Computed values

rhombohedral BiFeO3 (R3c), -1.5% uniaxial strain along [0001], other dimensions held by TM (remark: doubtful: the cell isn't fully relaxed) => maximum spin magnetic moment on a single atom 1.107 Bohr magnetons, strain energy Es 97.28 meV atom⁻¹, applied uniaxial stress (σ > 0 for tension) 6.177 GPa [experiment: unstrained BiFeO3 (rhombohedrally distorted perovskite, R3c): ordered moment 4.11 μB (single crystal, for Fe)]
OsNO2F6 (Cmmm, no. 65), at a pressure of 6 GPa by DFT (LDA) (remark: doubtful: differences from other cells or methods may come from unequal k-meshes, smearings or other settings) => maximum spin magnetic moment on a single atom 1.876 Bohr magnetons
CoPt3O6 (Cmmm, no. 65), at a pressure of 8 GPa by r2SCAN+rVV10 (remark: not the ground state) => maximum spin magnetic moment on a single atom 2.648 Bohr magnetons
Rb2VI3F (Immm, no. 71), with the lattice vectors of K2VI3F by HSEsol => maximum spin magnetic moment on a single atom 2.386 Bohr magnetons
NaCrTiS4 (Cm, no. 8), at a pressure of 10 GPa by PBEsol+SOC => maximum spin magnetic moment on a single atom 2.620 Bohr magnetons, maximum absolute site-resolved orbital moment m_orb 0.016 Bohr magnetons
CoP2O6 (P-31m, no. 162), with the lattice vectors of CoAs2O6 by DFT-PBEsol => maximum spin magnetic moment on a single atom 2.638 Bohr magnetons
Sr2CrNbO6 (C2/m, no. 12) by r2SCAN+rVV10 (remark: not the ground state) => maximum spin magnetic moment on a single atom 2.486 Bohr magnetons
LiFeF4 (Cmmm, no. 65), +1.6% axial strain in the [100] direction by r2SCANh => maximum spin magnetic moment on a single atom 4.198 Bohr magnetons, strain energy Es 1.453 meV atom⁻¹, applied uniaxial stress (σ > 0 for tension) 2.662 GPa
MgMn2O3 (C2/m, no. 12) by PBEsol+SOC => maximum spin magnetic moment on a single atom 4.282 Bohr magnetons, maximum absolute site-resolved orbital moment m_orb 0.001 Bohr magnetons
LiMnCl6 (C2/m) by r2SCAN+rVV10 => maximum spin magnetic moment on a single atom 2.938 Bohr magnetons
Mo2AlNi (Cmmm) by PBEsol+SOC => maximum spin magnetic moment on a single atom 0.140 Bohr magnetons, maximum absolute site-resolved orbital moment m_orb 0.006 Bohr magnetons
NiWO4 (P2/c), +0.75% biaxial strain in the (010) plane by LDA+U (remark: not the ground state) => maximum spin magnetic moment on a single atom 1.776 Bohr magnetons [experiment: unstrained NiWO4 (P2/c): ordered moment 2.25 μB (single crystal, for Ni, single-crystal neutron diffraction)]
GdCuO2 (P6_3/mmc, no. 194), -1% equibiaxial strain in (0001) by DFT (r2SCAN) => maximum spin magnetic moment on a single atom 6.912 Bohr magnetons, strain energy Es 1.893 meV atom⁻¹, average in-plane normal stress (+ tensile, − compressive) -1.920 GPa
WHfVO6 (P312, no. 149) by HISS (remark: not the ground state) => maximum spin magnetic moment on a single atom 2.333 Bohr magnetons
ZnLa2VO6 (R-3, no. 148) by PBEsol+U => maximum spin magnetic moment on a single atom 0.953 Bohr magnetons
MgMnC2O6 (R-3), -0.5% biaxial strain in the (10-10) plane by r2SCAN+rVV10 => maximum spin magnetic moment on a single atom 4.459 Bohr magnetons
BaSr2NiO4 (C2/c, no. 15) by vdW-DF-cx => maximum spin magnetic moment on a single atom 1.232 Bohr magnetons
Cd3HgMn2Te6 (P3m1, no. 156), with the lattice vectors of Cd3HgZn2Te6 by DFT (r2SCAN) => maximum spin magnetic moment on a single atom 4.556 Bohr magnetons
Na2LiMoF6 (Fm-3m) by LDA (VWN) => maximum spin magnetic moment on a single atom 1.899 Bohr magnetons
YVOSe2 (C2/m, no. 12), at a pressure of 10 GPa by hybrid DFT (HSE06) => maximum spin magnetic moment on a single atom 1.853 Bohr magnetons
K3MgCuBiO6 (C2, no. 5) by DFT-PBEsol => maximum spin magnetic moment on a single atom 0.580 Bohr magnetons
SrMoF6 (P312, no. 149), -0.8% equibiaxial strain in (11-20) by BLYP => maximum spin magnetic moment on a single atom 1.063 Bohr magnetons
MnCr2S4 (P-1) by OFR2 => maximum spin magnetic moment on a single atom 3.958 Bohr magnetons [experiment: MnCr2S4 (Fd-3m): ordered moment 4.7 μB (powder, for Mn, 4.2 K, neutron diffraction)]
CaMnF6 (R-3, no. 148), +0.5% equibiaxial strain in (0001) by DFT-PBEsol => maximum spin magnetic moment on a single atom 2.478 Bohr magnetons, strain energy Es 0.021 meV atom⁻¹, average in-plane normal stress (+ tensile, − compressive) 0.059 GPa